Computed values

crystal & space group & system & theory & remark & result & experiment \\
\hline
WVSe$_2$Te$_2$ & - & freestanding sheet, on the lattice of WMoSe2Te2 & RPBE & - & near-Fermi-level density of states (DOS, window half-width ≈ 0.2 eV) 0.504 states/eV per atom & - \\
trigonal Se & - & - & PBE+D3(BJ) & - & VRH shear modulus G 18.96 GPa; Young's modulus (Voigt–Reuss–Hill average) 46.26 GPa; E − E(P3121) 0.00 meV per atom & shear modulus = 6.46 GPa (gray), Young's modulus = 24 GPa \\
CuNiCrF$_6$ & P321 & - & PBE+U & - & V/N 11.9 A^3/atom & - \\
Ge$_3$SiO$_8$ & C2/m & - & SevenNet-l3i5+D3(BJ) (machine-learned potential) & - & E$_{form}$ -1.96 eV/atom & - \\
MoRh & R-3m & +2% biaxial strain in the (0001) plane & PBE & - & near-Fermi-level density of states (DOS, window half-width ≈ 0.2 eV) 0.977 states/eV per atom; Fermi velocity averaged over the Fermi surface 5.586 10⁵ m/s; strain energy 19.31 meV per atom; ⟨σ$_∥$⟩ (tension positive) 10.03 GPa & - \\
MgCd$_3$Se$_4$ & Amm2 & - & HSE06@PBE & - & calculated smallest valence-to-conduction band gap at the same k-point 1.689 eV & - \\
Zr7NbC4 & R3m & - & rev-vdW-DF2 & doubtful: it includes the strain energy of another functional's geometry & E$_{form}$ -0.69 eV/atom & - \\
double perovskite Cs$_2$NaLaCl$_6$ & - & - & RPBE & - & V/N 36.3 A^3/atom & - \\
SnGeS$_2$ & Pmn2$_1$ & +3.6% shear strain between [001] and [100] & LDA & - & directional harmonic mean hole mass ⟨1/m$_h$*⟩⁻¹ 0.309 m_0 & - \\
Ag$_9$InSnSb & P4mm & +2.4% uniaxial strain along [110], other dimensions held & PBE & - & average nearest-neighbor distance ⟨d$_{NN}$⟩ 2.996 Å; shortest bond length from Ag to its first coordination sphere 2.996 Å; distance from silver to the furthest atom in its first coordination sphere 3.091 Å & - \\
ZrTiSi2 & Pmmm & - & WC & doubtful: it includes the strain energy of another functional's geometry & E$_{form}$ -0.57 eV/atom & - \\
WSeTe & P-6m2 & +1% biaxial strain in the (0001) plane & GLLB-SC & - & calculated smallest valence-to-conduction band gap at the same k-point 0.779 eV & - \\
WNb2 & P-3m1 & - & PET-OMat-S (machine-learned potential) & - & V/N 17.5 A^3/atom & - \\
In$_5$PAs$_2$Sb$_2$ & Imm2 & -1.5% biaxial strain in the (001) plane & MACE-MPA-0+D3(BJ) (machine-learned potential) & - & V/N 30.0 A^3/atom & - \\
PbSb2O6-type CaSb$_2$O$_6$ & P-31m & - & r²SCAN & - & E$_{form}$ -2.14 eV/atom & - \\
Ga$_2$Ni$_2$Sn & P4/mbm & on the lattice of Hf2Ni2Sn & PBE & - & near-Fermi-level density of states (DOS, window half-width ≈ 0.2 eV) 0.706 states/eV per atom & - \\
ZrPdSe4 & P2/m & - & revTPSS & - & calculated electronic band gap 0.00 eV & - \\
Li$_4$AgF$_5$ & C2/m & - & PBEsol & - & VRH shear modulus G 15.74 GPa; Young's modulus (Voigt–Reuss–Hill average) 43.21 GPa & - \\
WSn2Se6 & C2/m & - & optB88-vdW & - & E$_{form}$ -0.26 eV/atom & - \\
Ge$_3$Si$_3$N$_8$ & Pm & -1% biaxial strain in the (001) plane & HSE06@PBE & - & calculated electronic band gap 4.56 eV & - \\
HfS$_2$ & - & freestanding sheet, on the lattice of HfSe2 & HSE06 & - & electron affinity (EA) 4.70 eV & - \\
Ga3AlP3As & Cm & +1% biaxial strain in the (001) plane & r²SCAN & - & directional harmonic mean hole mass ⟨1/m$_h$*⟩⁻¹ 0.228 m_0 & - \\
Ga2Al2PAs3 & Cm & +2% uniaxial strain along [100] & r²SCAN & - & V/N 22.5 A^3/atom & - \\
Ga$_7$AlP$_8$ & P-4m2 & +2.4% biaxial strain in the (001) plane & HSE06@PBE & - & calculated smallest valence-to-conduction band gap at the same k-point 1.873 eV & - \\
CuSnO$_2$ & P4mm & -2.4% biaxial strain in the (001) plane & PBE+D3(BJ) & - & length of lattice vector a 3.738 Å; average nearest-neighbor distance ⟨d$_{NN}$⟩ 1.995 Å; shortest bond length from O to its first coordination sphere 1.913 Å; distance from oxygen to the furthest atom in its first coordination sphere 1.913 Å & - \\
MoS2 & - & sheet, +1.6% biaxial strain in its plane & PBEsol & - & valence band maximum below the vacuum level 5.89 eV & - \\
Ag2ZnSnS4 & I-42m & - & SevenNet-l3i5+D3(BJ) (machine-learned potential) & - & V/N 22.6 A^3/atom & - \\
Li$_2$GeTeO$_6$ & R3 & +2% biaxial strain in the (0001) plane & PET-OMat-S (machine-learned potential) & - & V/N 10.1 A^3/atom & - \\
Ba$_3$Zr$_2$SnO$_9$ & P4/mmm & - & r²SCAN & doubtful: it includes the strain energy of another functional's geometry & E$_{form}$ -3.25 eV/atom & - \\
BaSnO$_2$ & P4mm & -0.75% biaxial strain in the (001) plane & PBE & doubtful & length of lattice vector a 4.241 Å; unit-cell parameter c 4.331 Å & - \\
InGaN$_2$ & R3m & - & r²SCAN & - & calculated electronic band gap 0.52 eV & In0.5Ga0.5N (alloy, wurtzite, P63mc): band gap = 1.75 eV (film, 295 K, optical absorption) \\
Fe$_3$SO$_6$ & R3 & - & PBE+U & - & V/N 12.5 A^3/atom & - \\